Calculations on full-Heusler TiRu₂Ge with r2SCAN yield a ratio of bulk to shear moduli (K/G) of 1.88, a longitudinal wave velocity of 6.63 km s⁻¹, a transverse acoustic velocity of 3.70 km s⁻¹, an average elastic wave velocity v_m of 4.12 km s⁻¹, a Debye characteristic temperature of 512 K and a κ_L,min of 1.4 W/(m·K). Measurements on it find a Debye temperature of 487 K (polycrystal, calorimetric, low-temperature heat capacity). Calculations on tetragonal Mg₂Na₂SbP [P4mm] with r2SCAN + SOC yield an energy separation of the spin-split valence bands of 0.00 meV, a conduction band spin-splitting energy of 0.00 meV and a linear spin-splitting coefficient of the conduction band of 0.19 eV Å. Calculations on rhombohedral NiTeO₂ [R3̄m] with r2SCAN+U yield a nearest-neighbour bond length d(Te–O) of 2.06 angstrom and a nearest-neighbour bond length d(Ni–O) of 2.10 angstrom. With r2SCAN+U, we obtain for monoclinic Mn₃MgCuO₈ [Cm] a magnetic moment per atom of 0.0 μB per atom. Calculations on Li3PuTi2Se6 [C2/m] with r2SCAN yield a mean Bader effective charge Q_B of Li of 0.90 e, a mean Bader effective charge Q_B of Pu of 1.67 e, a mean Bader effective charge Q_B of Ti of 1.62 e and a mean Bader effective charge Q_B of Se of -1.27 e. Calculations on Ba4Pb2Zn4B14O31 [P1] with HSE06 yield a calculated minimum direct energy gap of 5.10 eV, a calculated band gap including spin-orbit coupling of 4.64 eV and a calculated spin-orbit-corrected direct band-gap energy of 4.80 eV. Calculations on Ba6As2NSe [P21/c] with r2SCAN+rVV10 yield a number of 2p electrons per nitrogen atom in filled states of 4.8, an occupied N 2p band centre relative to E_F of -1.89 eV, a number of 4p electrons per selenium atom in filled states of 5.3 and an occupied Se 4p band centre relative to E_F of -3.51 eV. With r2SCAN, we obtain for hexagonal Cu₂Ge [P6̄2m] a calculated E_g of 0.0 eV. Calculations on tetragonal Pt₅Ta₃ [P4/mmm] with r2SCAN yield a ρλ along the worst axis of 22.3 ×10⁻¹⁶ Ω m². With r2SCAN+rVV10, we obtain for orthorhombic InScBa₂S₅ [Cmc2₁] a number of 5p electrons per barium atom in filled states of 6.0, a band center ε_5p − E_VBM of occupied Ba states of -11.66 eV, a number of 3d electrons per scandium atom in filled states of 1.6, a number of 5s electrons per indium atom in filled states of 0.9, a band center ε_5s − E_VBM of occupied In states of -6.26 eV and a number of 5p electrons per indium atom in filled states of 1.6. Calculations on monoclinic SnHgCu₂Se₂S₂ [C2] with r2SCAN yield a rigidity modulus of 23.0 GPa, an E of 61.6 GPa, a Poisson's ratio of 0.34, a crystallographic density D_x of 6.05 g cm⁻³, a bulk modulus (K) of 65.0 GPa and a universal elastic anisotropy index of 0.91. With r2SCAN, we obtain for orthorhombic Ru₂CaGeC [Cmcm] a magnitude of e²qQ/h at the Ru site of 94.1 MHz, a frequency of the uppermost Ru NQR line of 25.7 MHz, an EFG tensor eigenvalue V_zz for Ge of 4.04 ×10²¹ V/m², a η of the EFG at Ge of 0.86, a magnitude of e²qQ/h at the Ge site of 19.2 MHz and a frequency of the uppermost Ge NQR line of 2.99 MHz. Calculations on orthorhombic NiTbGe₂ [Cmcm] with r2SCAN yield a nearest-neighbour bond length d(Ni–Ge) of 2.28 angstrom and a nearest-neighbour bond length d(Tb–Ge) of 3.11 angstrom. With r2SCAN, we obtain for rhombohedral NiFeZr₂Sb₂ [R3m] a nearest-neighbour bond length d(Zr–Fe) of 2.52 angstrom, a nearest-neighbour bond length d(Fe–Sb) of 2.61 angstrom and a nearest-neighbour bond length d(Ni–Sb) of 2.65 angstrom. Calculations on orthorhombic Ni₂MgH₃ [Cmce] with r2SCAN yield an absorption cross section per unit volume of a small sphere in water from 400 to 700 nm of 13 μm²/μm³ and an absorption cross section per unit volume of a small sphere in water from 700 to 1350 nm of 14 μm²/μm³. With r2SCAN, we obtain for hexagonal InPtTi [P6̄2m] a magnitude of the spin contribution to the titanium magnetic moment in the presence of SOC of 0.56 μ_B. Calculations on hexagonal Rh₆ScAs₄ [P6̄m2] with r2SCAN yield a number of 3d electrons per scandium atom in filled states of 1.7, an occupied Sc 3d band centre relative to E_F of -2.72 eV, a number of 4d electrons per rhodium atom in filled states of 8.3, an occupied Rh 4d band centre relative to E_F of -3.02 eV, a number of 4s electrons per arsenic atom in filled states of 1.6 and an occupied As 4s band centre relative to E_F of -12.64 eV. With r2SCAN, we obtain for tetragonal Pt₃Pd₁₂Mg [P4/mmm] a mean Bader effective charge Q_B of Mg of 1.62 e, a mean Bader effective charge Q_B of Pd of -0.08 e and a mean Bader effective charge Q_B of Pt of -0.22 e. Calculations on tetragonal SnBeTl₂Se₄ [I4̄] with r2SCAN + SOC yield an energy separation of the spin-split valence bands of 0.00 meV and a conduction band spin-splitting energy of 270 meV. Calculations on rhombohedral Ce₃CaRb₄S₈ [R3̄m] with r2SCAN+rVV10 yield a μ_0M of 0.051 T and a spin polarisation at the Fermi level of 100 %. Calculations on Cs3PdS2 [R-3c] with r2SCAN+rVV10 yield a density-of-states mass of conduction electrons of 5.1 mₑ, an electron effective density of states (Nc) at 300 K of 2.9e+20 cm^-3, an E(next same-spin CB) − E(lowest CB) of 0.00 eV, an absolute energy difference between the majority- and minority-spin conduction band edges of 2.18 eV, an effective hole mass of 9.6 mₑ and a valence band DOS mass of 6.1 mₑ. Calculations on orthorhombic CuRh₂La₂Ge₃ [Amm2] with r2SCAN (remark: metallic, and in good metals electrons carry most of the heat) yield a ratio of bulk to shear moduli (K/G) of 1.78, a longitudinal wave velocity of 4.91 km s⁻¹, a transverse acoustic velocity of 2.78 km s⁻¹, an average elastic wave velocity v_m of 3.09 km s⁻¹, a Debye characteristic temperature of 340 K and a κ_L,min of 0.80 W/(m·K). With r2SCAN+U, we obtain for monoclinic NiCu₂F₈ [P2₁/c] an average spin moment m_s per Ni site including the moments it induces of 2 μ_B. With HSE06, we obtain for tetragonal IrCs₂I₂Br₄ [I4/mmm] a calculated E_g of 0.0 eV.